{"compound": "PtMg2", "space_group": "P-62m", "method": "r²SCAN", "formation energy per atom [eV/atom]": -0.71, "expt.": "PtMg2 (I4/mcm): formation enthalpy -195.6 kJ/mol (powder, 298 K, solution calorimetry in tin)"}
{"compound": "CdCuNaS2", "space_group": "P3m1", "method": "r²SCAN", "formation energy per atom [eV/atom]": -0.81}
{"compound": "Nb3Ti2S2", "space_group": "I4/mmm", "method": "r²SCAN", "formation energy per atom [eV/atom]": -0.88}
{"compound": "rhombohedral FeLaO3", "method": "r²SCAN+U", "formation energy per atom [eV/atom]": -2.84, "expt.": "FeLaO3 (Pnma): formation enthalpy -1351 kJ/mol (compiled experimental thermochemistry)"}
{"compound": "Sr2GaUO6", "space_group": "P21/c", "method": "r²SCAN", "formation energy per atom [eV/atom]": -3.12}
{"compound": "eitelite Na2MgC2O6", "method": "HSE", "formation energy per atom [eV/atom]": -1.95}
{"compound": "P8S19", "space_group": "R3", "method": "r²SCAN+D4", "formation energy per atom [eV/atom]": -0.04}
{"compound": "Be4Na2SiAs2", "space_group": "I4/mmm", "method": "HSEsol", "formation energy per atom [eV/atom]": -0.23}
{"compound": "AlEu2LiO4", "space_group": "P2_1/m", "method": "GGA-PBE", "formation energy per atom [eV/atom]": -2.68}
{"compound": "VCsI3", "space_group": "P6_3/mmc", "method": "r²SCAN+rVV10", "formation energy per atom [eV/atom]": -1.26}
{"compound": "kyawthuite (BiSbO4)", "method": "r²SCANh", "formation energy per atom [eV/atom]": -1.43}
{"compound": "vacancy-ordered double perovskite HfRb2Cl6", "space_group": "Fm-3m", "method": "HSEsol", "formation energy per atom [eV/atom]": -2.17}